Computed values

gray tin (Sn) by PET-OMat-S (machine-learned potential) -> Vickers hardness (empirical model) 2.653 GPa, polycrystalline P-wave velocity 3.272 km s⁻¹, polycrystalline transverse sound velocity 1.812 km s⁻¹, elastic-constant Debye temperature T<sub>D</sub> 180.6 K [observed: Debye temperature 210 K (gray, calorimetric, low-temperature limit); Sn (I41/amd): Vickers hardness 5 kgf/mm², longitudinal speed of sound 3320 m/s (298 K, rolled), transverse speed of sound 1609 m/s]
orthorhombic tridymite (SiO2) (C2221), -1.5% uniaxial strain along [010] by HSE06@PBE -> calculated smallest direct gap 7.447 eV [observed: unstrained SiO2 (P42/mnm): optical gap 8.75 eV (single crystal, 290 K, optical absorption threshold)]
TiTaMo<sub>4</sub> (Amm2), +0.8% uniaxial strain along [001] by EAM (force field) -> atomic volume 16.3 A^3/atom
CaCdHg<sub>6</sub>S<sub>8</sub> (P-42m) by PBE -> calculated E<sub>g</sub> 0.23 eV
ordered CdS<sub>0.8</sub>Se<sub>0.2</sub> (R3m), -1.6% biaxial strain in the (10-10) plane by PBE+D3 -> electron effective mass m* 0.11 m₀
YHg (Pm-3m) by PET-OMAD-S (machine-learned potential) -> compression modulus 67 GPa
TiPtSi (Pnma), +1.6% biaxial strain in the (001) plane by PBEsol -> atomic volume 14.9 A^3/atom
cubic elpasolite Cs<sub>2</sub>NaFeF<sub>6</sub> by PBEsol -> magnetic moment 0.50 Bohr magnetons per atom
W<sub>2</sub>N (P-31m), -2% biaxial strain in the (0001) plane by PBEsol -> density of states within about 0.2 eV of the Fermi energy 0.679 states/eV per atom
Co<sub>3</sub>NiSi<sub>4</sub> (P2<sub>1</sub>), +1.5% biaxial strain in the (100) plane by GFN1-xTB (tight binding) -> strain-induced change in total energy 4.026 meV atom⁻¹, average in-plane stress (tensile positive) 3.177 GPa
ordered In<sub>0.2</sub>Ga<sub>0.8</sub>Sb (Cm) by SCAN (remark: doubtful: it includes the strain energy of another functional's geometry) -> formation energy per atom -0.15 eV per atom
Ga<sub>3</sub>Pb (Pm-3m) by PBE (remark: doubtful) -> density of states within about 0.2 eV of the Fermi energy 0.347 states/eV per atom, mean carrier speed at the Fermi energy 12.88 10⁵ m/s
ordered LiTa<sub>0.5</sub>Nb<sub>0.5</sub>O<sub>3</sub> (R3), +3.6% uniaxial strain along [0001] by PBEsol -> hole conductivity effective mass (directional harmonic mean) 1.729 m₀, strain-induced change in total energy 8.434 meV atom⁻¹, applied uniaxial stress (σ > 0 for tension) 7.512 GPa
ordered Ga<sub>0.5</sub>Al<sub>0.5</sub>N (Pmc2<sub>1</sub>) by PET-OMAD-S (machine-learned potential) -> atomic volume 10.9 A^3/atom
TiMoRu<sub>2</sub>Si<sub>2</sub> (Pmc2<sub>1</sub>) by r2SCAN -> density of states within about 0.4 eV of the Fermi energy 0.653 states/eV per atom
Ta<sub>2</sub>CrN<sub>3</sub> (P-62m) by LAK -> density of states within about 0.2 eV of the Fermi energy 0.233 states/eV per atom, degree of spin polarisation around E<sub>F</sub> 54.70 %, max. atomic spin moment m<sub>s</sub> 2.209 μ_B